Q: What does r2SCAN+rVV10 give for monoclinic Ir2RhNi2 in C2/m?
A: The volume is 12.7 Å³/atom.

In the lab, Lu4Ba3O9 (R3) shows a volume of 16.24 Å³/atom (diffraction).
Task: estimate the DFT (r2SCAN) result for rhombohedral Lu4Ba3O9 in R32.
Answer: volume 16.2 Å³/atom

Task: estimate the HSE06+D3 result for monoclinic Sn5O6 in P2_1/c.
Answer: volume 16.5 Å³/atom

Q: What does HSEsol give for SrLaTiN3 in C2/c?
A: The volume is 16.1 Å³/atom.

In experiments on TbSb (Fm-3m), the volume is 29.52 Å³/atom (diffraction).
Task: estimate the r2SCAN+rVV10 result for hexagonal TbSb in P6_3/mmc (no spin).
Answer: volume 30.1 Å³/atom

Task: estimate the DFT (r2SCAN) result for monoclinic Al2Rb4O5 in P2_1/c.
Answer: volume 18.4 Å³/atom

Q: What does DFT (r2SCAN) give for tetragonal Ti4Sr3BaO12 in I4mm?
A: The volume is 12.2 Å³/atom.

Q: What does DFT (r2SCAN) give for tetragonal Be2NiCo in P4/mmm?
A: The volume is 8.6 Å³/atom.

Q: What does DFT (r2SCAN) give for monoclinic Pd3LiGe2O6 in C2/m?
A: The volume is 10.8 Å³/atom.

Task: estimate the DFT (r2SCAN) result for TaNb2Re in Fm-3m.
Answer: volume 16.9 Å³/atom

Task: estimate the DFT (r2SCAN) result for tetragonal IrMgLaSr2 in P4/mmm.
Answer: volume 34.9 Å³/atom

Task: estimate the r2SCAN+rVV10 result for orthorhombic CdNa4P2 in I2_12_12_1.
Answer: volume 21.2 Å³/atom

Task: estimate the DFT (PBEsol) result for monoclinic Mo2Ca2C3 in C2/m.
Answer: volume 15.2 Å³/atom

Task: estimate the r2SCAN+rVV10 result for CuHgCd2AlTe5 in P1.
Answer: volume 31.3 Å³/atom

Task: estimate the DFT (r2SCAN) result for rhombohedral Ga3CoZn2O8 in R-3m.
Answer: volume 10.1 Å³/atom

Task: estimate the DFT (r2SCAN) result for rhombohedral Ti2LuB4C in R-3m.
Answer: volume 9.8 Å³/atom

Task: estimate the DFT (r2SCAN) result for hexagonal AlHoB4 in P6/mmm.
Answer: volume 10.0 Å³/atom

Q: What does DFT (r2SCAN) give for orthorhombic PtPdNd2O5 in Pna2_1?
A: The volume is 15.1 Å³/atom.

Q: What does DFT (PBEsol) give for rhombohedral Th3YC2As2 in R-3m?
A: The volume is 21.7 Å³/atom.

Task: estimate the DFT (r2SCAN) result for tetragonal Bi2SnSr in P4/mmm.
Answer: volume 31.2 Å³/atom

When CaB2O4 (Pbcn) is measured, the volume is 10.98 Å³/atom (diffraction).
Task: estimate the DFT (r2SCAN) result for CaB2O4-I.
Answer: volume 11.0 Å³/atom

Q: What does r2SCAN+rVV10 give for HfCl2 in P63/mmc?
A: The volume is 20.7 Å³/atom.

Task: estimate the r2SCAN0 result for monoclinic GeSi7As6 in C2/m.
Answer: volume 24.1 Å³/atom

Q: What does hybrid DFT (HSE06) give for tetragonal WAl2O6 in P4_2/mnm?
A: The volume is 9.6 Å³/atom.

Q: What does DFT (r2SCAN) give for trigonal PbGe2O6 in P321?
A: The volume is 10.7 Å³/atom.

Q: What does r2SCAN+rVV10 give for orthorhombic Pt3CuO4 in Pmna?
A: The volume is 12.2 Å³/atom.

Q: What does DFT (r2SCAN) give for La16Al15SbO48 in R3?
A: The volume is 11.2 Å³/atom.

Q: What does DFT (r2SCAN) give for rhombohedral AlZn in R-3m?
A: The volume is 15.2 Å³/atom.

Q: What does hybrid DFT (HSE06) give for monoclinic Re2CrCaNa2B6P12 in Cm?
A: The volume is 14.1 Å³/atom.

Task: estimate the r2SCAN+rVV10 result for monoclinic NbHfONS2 in P2_1.
Answer: volume 14.7 Å³/atom

Task: estimate the vdW-DF-cx result for hexagonal MoGa2S2 in P6_3/mmc.
Answer: volume 18.3 Å³/atom

Task: estimate the hybrid DFT (HSE06) result for triclinic Sn2Ga4Be2SiO14 in P1.
Answer: volume 9.6 Å³/atom